Computed values

According to DFT-HSE06, orthorhombic Mo₃O₁₂Sb₂ (Pbcn, #60) has a calculated energy gap of 3.79 eV.

According to DD-r2SCANH with spin-orbit coupling, orthorhombic MoO₇Te₂ (Pmn2₁, #31) has a calculated energy gap of 4.56 eV.

At the HSE06+D3 level, rhombohedral AuGaO₂ (R-3m, #166) shows a calculated energy gap of 1.11 eV.

According to DFT-r2SCAN, Ga9Ge2SiBiAs5 (C2) has a calculated energy gap of 0.00 eV.

At the DD-r2SCANH with spin-orbit coupling level, rhombohedral CdS₃Sc₂Se (R-3m, #166) shows a calculated energy gap of 1.96 eV.

According to G0W0 with spin-orbit coupling, Sr2Ca5Zn2As2Se6 (P-3m1) has a calculated energy gap of 1.70 eV.

At the DFT-r2SCAN level, Sc2WRu5B2 (P4/mbm) shows a calculated energy gap of 0.00 eV.

At the DFT-r2SCAN level, tetragonal Ni₇Te (I4/m, #87) shows a calculated energy gap of 0.00 eV.

According to DFT-HSE06, Ba4Hf2C2O7 (P4/nmm) has a calculated energy gap of 4.28 eV.

According to DFT-HSE06, tetragonal HfO₃Sr has a calculated energy gap of 5.72 eV. In the lab, HfO3Sr (cubic perovskite, Pm-3m) shows a band gap of 6.1 eV.

According to DFT-HSE06, rhombohedral Ca₂O₆PbZr (R3, #146) has a calculated energy gap of 3.60 eV.

At the DFT-HSE06 level, orthorhombic CuInSSe (I2₁2₁2₁, #24) shows a calculated energy gap of 0.98 eV. Experimentally, CuInSSe (I-42d) has a band gap of 1.25 eV (powder, diffuse reflectance).

At the DFT-r2SCAN level, tetragonal Al₃RaSi (P4/nmm, #129) shows a calculated energy gap of 0.00 eV.

At the DFT-HSE06 level, monoclinic Na₂S₆Sc₂Sn (C2/m, #12) shows a calculated energy gap of 2.16 eV.

According to DFT-HSE06, cubic As₂Mg₃O₈ (P4₃32, #212) has a calculated energy gap of 5.26 eV.

At the DFT-HSE06 level, triclinic AlF₁₉H₂₀Mg₅O₂₁Zn₁₄ (P1, #1) shows a calculated energy gap of 4.85 eV.